Crystal	Space group	Case	Functional	Remark	Result	experimental value
HgBa2Ca2Cu3O8	P4/mmm	ε_[100] = +1.6%, uniaxial	DFT-PBEsol	-	unit-cell edge length c 15.84 angstrom; density 6.173 g/cm^3; mean distance to the closest neighbouring atom 2.095 angstrom; shortest Ca–neighbor distance in the first coordination shell 2.449 angstrom; longest Ca–X distance (X = first-shell neighbor) 2.506 angstrom; average transverse strain -0.475 %	unstrained HgBa2Ca2Cu3O8 (Hg-1223, P4/mmm): a = 3.85, c = 15.78 Å
InGaP2	R-3m	-	vdW-DF-cx	-	enthalpy of formation -0.03 eV per atom	-
φ-AgIn2	-	ε_biax = +3.6% in the (100) plane	DFT-PBE	doubtful	E_strain 12.05 meV atom⁻¹	-
K2SiF6	Fm-3m	ε_biax = +1% in the (111) plane	GW (G₀W₀@PBE)	-	calculated VBM–CBM gap 12.34 eV	unstrained K2SiF6 (Fm-3m): optical gap 9.6 eV (powder, 7.3 K, exciton peak in synchrotron VUV luminescence excitation spectrum)
Cs2GeF6	Fm-3m	-	DFT-PBE	-	arithmetic mean of the Voigt and Reuss shear moduli 5.95 GPa; Hill-averaged Young's modulus 15.77 GPa; elastic constant C11 22.91 GPa; elastic constant C12 11.20 GPa; elastic constant C44 6.01 GPa	-
AgPb3	I4/mmm	(100) plane strained biaxially by +1.5%, remaining dimensions unchanged	DFT-PBE	-	density of states N(E) averaged over approximately EF ± 0.2 eV 0.439 states/eV per atom; avg. Fermi velocity vF 9.401 10⁵ m/s; E_strain 3.722 meV atom⁻¹; half-trace of the in-plane stress tensor (compression negative) 1.262 GPa	-
Ta3Nb3C2P4	P-3m1	-	DFT-PBEsol	-	density of states N(E) averaged over approximately EF ± 0.4 eV 0.679 states/eV per atom	-
cubic BaTiO3	-	ε_[111] = -1%, uniaxial	r2SCANh	-	calculated VBM–CBM gap 2.80 eV	unstrained BaTiO3 (Pm-3m): band gap 3.41 eV (thermal gap from high-temperature equilibrium conductivity (above 600 C), conductivity minimum vs PO2)
ThAsTe	P4/nmm	-	DFT-r2SCAN	-	elastic constant C33 114.5 GPa; elastic constant C44 44.27 GPa; Poisson's ratio (Hill) 0.290; vL (polycrystal) 3.845 km/s; shear sound speed (polycrystalline) 2.092 km/s; ΘD (elastic) 229.5 K	-
CuCd2ZnO4	P3m1	-	DFT-PBEsol	-	density 6.317 g/cm^3; mean distance to the closest neighbouring atom 2.038 angstrom; lattice parameter a 3.377 angstrom; unit-cell edge length c 11.12 angstrom; mean distance between the copper site and the 4 closest atoms 1.988 angstrom	-
rock-salt RbH	Fm-3m	-	DFT-PBEsol	-	cell volume per atom 26.0 Å^3/atom	volume 27.50 Å³/atom (diffraction)
Ba3Ti2SnO9	P4/mmm	-	DFT-PBEsol	-	enthalpy of formation -2.91 eV per atom	-